Calculated properties

When Bi2I4O13 (space group P212121) is calculated with r²SCAN+rVV10, the volume is 15.4 Å3/atom. In the lab, it shows a volume of 15.62 Å³/atom (163 K, diffraction).